Simulation summary

formula & space group & system & expt. & theory & result \\
\hline
zinc-blende silicon carbide & - & - & refractive index 2.63 (3C (β), at 671 nm, approximate) & HSE06+BSE & refractive index at 589 nm with excitons 2.747 \\
La$_{4}$CSeS$_{2}$ & P2/m, no. 10 & - & - & LDA & density of states within about 0.2 eV of the Fermi level 0.375 states/eV per atom \\
Ga$_{2}$SiS & I$\bar{4}$2d, no. 122 & - & - & PBEsol & formation energy -0.26 eV/atom \\
WMoRu3Ir3 & Amm2 & - & - & r²SCAN & density of states within about 0.2 eV of the Fermi level 0.489 states/eV per atom \\
Hf2Zr2Se3S2Te3 & Pm & - & - & vdW-DF-cx & density of states within about 0.4 eV of the Fermi level 0.201 states/eV per atom \\
AuTa$_{5}$ & Cmmm, no. 65 & - & - & PBEsol & calculated band gap 0.00 eV \\
NaCl-type magnesium selenide & - & - & - & r²SCAN & mean lattice thermal conductivity at 300 K 11.66 W/(m K); mean lattice thermal conductivity at 300 K with a single isotope of each element 12.05 W/(m K) \\
Ga$_{2}$PAs & P3m1, no. 156 & - & - & GFN1-xTB (tight binding) & volume 23.2 Å³/atom \\
Au$_{2}$K$_{3}$CsP$_{2}$ & Pm, no. 6 & - & - & r²SCAN & lowest optical phonon at the zone centre (negative if imaginary) 38.14 cm⁻¹ \\
AlCl3 & R-3 & at 3 GPa & - & TASK & calculated band gap 7.29 eV \\
wurtzite InSb & P63mc & +4.5% shear strain between [0001] and [1-100] & unstrained InSb (F-43m): band gap 0.16 eV & HSE12 & calculated smallest direct gap 0.541 eV; energy relative to the unstrained cell 5.050 meV/atom; shear stress 1.034 GPa \\
Fe$_{4}$SbAs & Imma, no. 74 & - & - & HSE06 & calculated band gap 0.00 eV \\